At the G0W0 from r2SCAN level, GeO$_2$ [Pnma, orthorhombic] shows a least direct gap by G0W0 from r2SCAN of 4.95 eV and an excess of the least direct gap over the band gap by G0W0 from r2SCAN of 0.00 eV. In experiments on GeO2 (rutile, P42/mnm), the band gap is 4.68 eV (10 K, optical absorption).
According to DFT (r2SCAN), BaLa3Y2ScHfO12 [P1] has a Young's modulus of 189 GPa.
At the DFT (r2SCAN) level, Hf2Ti2VMn6Si [P-3m1] shows a density of 8.13 g/cm³, an energy above competing phases of 56 meV/atom, a cohesive energy of 4.50 eV/atom and a states at Fermi level of 0.70 per eV per atom.
According to r2SCAN+U, Ge$_3$MoO$_6$ [P312, trigonal] has a volume of 13.8 Å³ per atom.